r²SCAN+rVV10 run on Nd₃Sb₂Se (space group Immm, no. 71) finished: volume = 30.4 Å³ per atom
r²SCAN run on Ca2Al2Te2S3 (space group P-3m1) finished: volume = 27.7 Å³ per atom
r²SCAN run on Sc₃₂CSe₈S₂₄ (space group Fmm2, no. 42), no spin finished: volume = 18.4 Å³ per atom
HSE run on Pb₂P₂O₇ (space group P1̄, no. 2) finished: volume = 14.6 Å³ per atom [experiment: volume 13.86 Å³/atom (diffraction)]
HSE run on Ti₂La₂O₇ pyrochlore finished: volume = 12.8 Å³ per atom [experiment: Ti2La2O7 (P21): volume 12.65 Å³/atom (diffraction)]
r²SCAN run on Ba7PbGa32O56 (space group C2) finished: volume = 14.9 Å³ per atom
r²SCAN+rVV10 run on 2H-VSe₂ finished: volume = 20.6 Å³ per atom
HSE run on spinel Ni₂GeO₄ finished: volume = 9.9 Å³ per atom
r²SCAN run on C15 W₂Hf finished: volume = 18.2 Å³ per atom [experiment: volume 18.23 Å³/atom (diffraction)]
r²SCAN run on Mn₃GeC (space group Pm3̄m, no. 221) finished: volume = 12.8 Å³ per atom [experiment: Mn3GeC (I4/mcm): volume 11.68 Å³/atom (diffraction)]
r²SCAN run on Ge₂SiS₆ (space group Ibam, no. 72) finished: volume = 24.1 Å³ per atom
r²SCAN+rVV10 run on IrMnY (space group Imma, no. 74) finished: volume = 17.7 Å³ per atom
r²SCAN run on LiInGeO4 (space group Pnma) finished: volume = 11.7 Å³ per atom
r²SCAN run on Sn₁₅Ca₁₆AsO₄₈ (space group P1̄, no. 2) finished: volume = 12.3 Å³ per atom
r²SCAN run on Cu₃CaS₃ (space group R3̄, no. 148) finished: volume = 17.9 Å³ per atom
HSE run on Al₂Sr₃O₆ (space group R3̄m, no. 166) finished: volume = 15.3 Å³ per atom
r²SCAN+D4 run on ScBi₇Ge₈Te₂₀ (space group P3m1, no. 156) finished: volume = 31.3 Å³ per atom
r²SCAN+rVV10 run on InNiSb (space group F4̄3m, no. 216) finished: volume = 19.8 Å³ per atom
r²SCAN run on Au₇CaBa₁₂ (space group R3̄, no. 148) finished: volume = 46.8 Å³ per atom
r²SCAN run on Ni₄LuP₂ (space group P4₂/mnm, no. 136) finished: volume = 12.4 Å³ per atom
r²SCAN run on ZnRu₂Nb (space group P4/mmm, no. 123) finished: volume = 14.6 Å³ per atom
HSE06+D3 run on hexagonal GaTe finished: volume = 28.8 Å³ per atom [experiment: GaTe (C2/m): volume 29.94 Å³/atom (diffraction)]
r²SCAN run on Pd₄As₃Se₅ (space group R3, no. 146) finished: volume = 19.6 Å³ per atom
r²SCAN run on CuTiGe (space group Pnma, no. 62) finished: volume = 14.4 Å³ per atom